formula & space group & experiment & method & remark & highest zone-center phonon frequency [cm-1] \\
\hline
monoclinic CuO & - & highest zone-centre phonon = 625 cm⁻¹ (monoclinic (tenorite), powder, 300 K, Raman spectroscopy) & r2SCANh & it relaxed far from the starting structure; without LO-TO splitting & 678 \\
spinel ZnMn$_2$O$_4$ & - & highest zone-centre phonon = 679 cm⁻¹ (tetragonal spinel, ceramic, 300 K, micro-Raman scattering) & PBEsol, harmonic, on the crystal relaxed again in that & without LO-TO splitting & 655 \\
perovskite KCuF3 & I4/mcm & - & vdW-DF2 & without LO-TO splitting & 440 \\
diamond cubic Sn & - & Sn (alpha-Sn, diamond structure, Fd-3m): highest zone-centre phonon = 197 cm⁻¹ (film, Raman spectroscopy) & HSE06 & without LO-TO splitting & 194 \\